Simulation summary

Calculations on AgNbRu (space group P63/mmc, hexagonal) with HSE06 yield a density of states within about 0.2 eV of the Fermi level of 0.779 states/eV per atom. With LDA, we obtain for As3SSc4 (space group Cmmm, orthorhombic) a density of states within about 0.2 eV of the Fermi level of 0.250 states/eV per atom. Experimentally, CoPdO2 (R-3m) has a plasma energy of 0.285 eV (single crystal, along c, 295 K, polarized reflectance) and a plasma energy of 4.09 eV (single crystal, in the basal plane, Drude fit to the optical conductivity). With r2SCAN, we obtain for delafossite palladium cobaltate a density of states within about 0.2 eV of the Fermi level of 0.122 states/eV per atom, a Drude plasma energy (mean over directions) of 3.775 eV, a Drude plasma energy (in the basal plane) of 4.619 eV, a resistivity times mean free path, ρλ (mean over directions) of 23.24 10⁻¹⁶ Ω m² and a resistivity times mean free path, ρλ (in the basal plane) of 15.52 10⁻¹⁶ Ω m². With rMS-RPBEl, we obtain for Cu5ZnAl2 (space group Cmmm) (on the lattice of Ni5ZnAl2) a density of states within about 0.2 eV of the Fermi level of 0.229 states/eV per atom. With PBEsol, we obtain for TiSi (space group P4/mmm) a density of states within about 0.2 eV of the Fermi level of 1.059 states/eV per atom. With OFR2, we obtain for Ti4Cr (space group I4/m) (+3% biaxial strain in the (001) plane) a density of states within about 0.2 eV of the Fermi level of 1.392 states/eV per atom, an energy relative to the unstrained cell of 16.33 meV/atom and a mean in-plane stress, positive in tension of 5.772 GPa. With PBEsol, we obtain for Nb3Sb (space group Pm-3n, cubic) (pressurized to 4 GPa) (remark: doubtful) a density of states within about 0.2 eV of the Fermi level of 0.568 states/eV per atom. Calculations on NbPd3Ta (space group Cmcm, orthorhombic) with r2SCAN yield a density of states within about 0.2 eV of the Fermi level of 0.648 states/eV per atom. Calculations on LaRuRh (space group Imma) with OFR2 yield a density of states within about 0.2 eV of the Fermi level of 0.765 states/eV per atom. Calculations on 3R-NbS2 (space group R3m) with GFN1-xTB (tight binding) (remark: doubtful: it relaxed to a cell whose proportions differ from the given one's by over 8%) yield a density of states within about 0.2 eV of the Fermi level of 1.411 states/eV per atom and a mean Fermi velocity of 1.152 10⁵ m/s. With WC, we obtain for AuTa (space group Cmme, orthorhombic) a density of states within about 0.2 eV of the Fermi level of 0.745 states/eV per atom and a mean Fermi velocity of 4.759 10⁵ m/s. With HSE06, we obtain for hafnium monosilicide (HfSi) (space group Cmcm, orthorhombic) a density of states within about 0.2 eV of the Fermi level of 0.185 states/eV per atom and a mean Fermi velocity of 6.452 10⁵ m/s. With r2SCAN, we obtain for BaIrZnIn (space group R3m) a density of states within about 0.2 eV of the Fermi level of 0.651 states/eV per atom, a mean Fermi velocity of 3.624 10⁵ m/s, a Drude plasma energy (mean over directions) of 3.633 eV, a Drude plasma energy (in the basal plane) of 4.117 eV, a Drude plasma energy (along c) of 2.386 eV and a resistivity times mean free path, ρλ (mean over directions) of 19.07 10⁻¹⁶ Ω m². Calculations on InMg2Y3 (space group P-3m1, trigonal) with PBEsol yield a density of states within about 0.2 eV of the Fermi level of 0.957 states/eV per atom, a shear modulus (Hill average) of 29.39 GPa, a Young's modulus (Hill average) of 74.13 GPa, an elastic constant C11 of 108.9 GPa, an elastic constant C12 of 31.21 GPa and an elastic constant C13 of 16.33 GPa. With LDA, we obtain for AlCu (space group P6/mmm, hexagonal) a density of states within about 0.2 eV of the Fermi level of 0.286 states/eV per atom. With PBEsol, we obtain for HfNb2P4W (space group Pmm2, orthorhombic) a density of states within about 0.2 eV of the Fermi level of 0.335 states/eV per atom, a shear modulus (Hill average) of 115.1 GPa, a Young's modulus (Hill average) of 290.1 GPa, a Poisson's ratio (Hill average) of 0.260, a longitudinal speed of sound in a polycrystal of 6.308 km/s and a transverse speed of sound in a polycrystal of 3.593 km/s. Calculations on C49 zirconium disilicide (uniaxial [100] strain of -1.5%) with PBEsol yield a density of states within about 0.2 eV of the Fermi level of 0.219 states/eV per atom, an energy relative to the unstrained cell of 2.358 meV/atom and a uniaxial stress, positive in tension of -3.092 GPa. Calculations on YFe2Ga2C (space group P4/mmm) (+3% biaxial strain in the (001) plane) with HSE06 yield a density of states within about 0.2 eV of the Fermi level of 0.263 states/eV per atom, an energy relative to the unstrained cell of 29.65 meV/atom and a mean in-plane stress, positive in tension of 11.28 GPa. With vdW-DF2, we obtain for TiAl3-type InPd3 (space group I4/mmm, tetragonal) (pressurized to 7.5 GPa) a density of states within about 0.2 eV of the Fermi level of 0.401 states/eV per atom and a mean Fermi velocity of 6.556 10⁵ m/s. Calculations on B6GaMn2 (space group R-3m, rhombohedral) (in the unit cell of Al2GaB6) with HSE06 yield a density of states within about 0.2 eV of the Fermi level of 0.171 states/eV per atom, a spin polarisation near the Fermi level of 10.25 % and a largest spin moment on one atom of 3.999 μB. Calculations on CuY3Zn2 (space group P4/mmm, tetragonal) with HSE06 yield a density of states within about 0.2 eV of the Fermi level of 0.658 states/eV per atom, a shear modulus (Hill average) of 34.02 GPa, a Young's modulus (Hill average) of 86.52 GPa, an elastic constant C11 of 96.66 GPa, an elastic constant C12 of 47.39 GPa and an elastic constant C13 of 45.00 GPa. Calculations on Ag3Pd (space group P63/mmc, hexagonal) with vdW-DF3-opt2 yield a density of states within about 0.2 eV of the Fermi level of 0.283 states/eV per atom and an energy relative to the Pm-3m structure of 6.18 meV/atom. With LAK, we obtain for AgCo2Ru (space group P3m1, trigonal) (pressurized to 6 GPa) a density of states within about 0.2 eV of the Fermi level of 0.785 states/eV per atom, a mean Fermi velocity of 3.471 10⁵ m/s, a spin polarisation near the Fermi level of -45.29 % and a largest spin moment on one atom of 2.023 μB. With r2SCAN, we obtain for Nb3Pd2 (space group I4/mmm, tetragonal) (biaxially strained by +1.5% in the (001) plane) a density of states within about 0.2 eV of the Fermi level of 0.791 states/eV per atom, an energy relative to the unstrained cell of 8.150 meV/atom and a mean in-plane stress, positive in tension of 5.009 GPa.